DFT results

[DFT (LDA)] HfMoN2 [#164], P-3m1 atomic arrangement with 25% mixed pairs (remark: doubtful: it includes the strain energy of another functional's geometry): energy relative to the P3m1 order = -13.60 meV/atom
[DFT-PBE] Al3PAs2 [#44] (remark: doubtful): electron effective mass = 0.33 electron masses
[HSE06@PBE] silver hydrogen fluoride [#166]: computed band gap = 3.53 eV
[DFT-PBEsol] Hf2Au [#139], (001) plane strained biaxially by -1.5%: lowest optical phonon at the zone centre (negative if imaginary) = 88.79 cm⁻¹
[DFT-PBE] CoPt3Si8 [Cmmm], +3% uniaxial strain along [001], other dimensions held: mean distance to the nearest neighbour = 2.417 Å, shortest distance from Si to its first shell of neighbours = 2.346 Å, longest distance from Si to its first shell of neighbours = 3.009 Å
[DFT-PBEsol] Ti3SiSe8 [#12]: lattice constant a = 11.05 Å, lattice constant b = 7.137 Å, lattice constant c = 6.266 Å, density = 5.399 g/cm³, mean distance to the nearest neighbour = 2.481 Å, β of the conventional cell = 90.97 °
[DFT-PBEsol] BiSc3Se3Te3, two-dimensional crystal: computed band gap = 0.93 eV
[DFT-PBE] 21R-silicon carbide: volume = 10.7 Å³ per atom; vs lab value: SiC (P3m1): volume = 10.34 Å³/atom (diffraction)
[DFT-PBE] β-NiMn, at p = 20 GPa: volume = 11.2 Å³ per atom; vs lab value: NiMn (Pm-3m) at ambient pressure: volume = 13.23 Å³/atom (diffraction)
[DFT (LDA)] PbCd4S4Se [#119], (100) plane strained biaxially by +3%: electron effective mass = 0.18 electron masses
[DFT-PBEsol] AgCu3Co2Bi2 [#160]: magnetic moment = 0.17 μB per atom
[PET-OMat-S (machine-learned potential)] TaRhIrCo [Pmmm]: volume = 14.0 Å³ per atom
[EAM (force field)] NiCuAl [#216]: volume = 15.6 Å³ per atom
[r2SCAN+D3(BJ)] rock-salt lithium chloride [#225], (001) plane strained biaxially by -1%: energy relative to the unstrained cell = 1.019 meV/atom, mean in-plane stress, positive in tension = -0.880 GPa
[GFN1-xTB (tight binding)] SiGe [#119], [110] axis strained uniaxially by +2% (remark: without LO-TO splitting): highest zone-center phonon = 428 cm⁻¹; vs lab value: Si0.5Ge0.5 (diamond-type random alloy, Fd-3m): highest zone-centre phonon = 490 cm⁻¹ (film, 300 K, Raman scattering)
[DFT-PBEsol] cotunnite (PbCl2) [Pnma], -0.8% uniaxial strain along [100]: lattice constant a = 7.486 Å, lattice constant b = 4.503 Å, lattice constant c = 9.083 Å, density = 6.033 g/cm³, mean distance to the nearest neighbour = 2.851 Å, shortest distance from Cl to its first shell of neighbours = 2.832 Å; vs lab value: PbCl2 (Pnma): a = 7.605 Å (compiled crystal data, on the paper's own axes); unstrained PbCl2 (Pnma): density = 5.85 g/cm³ (293 K)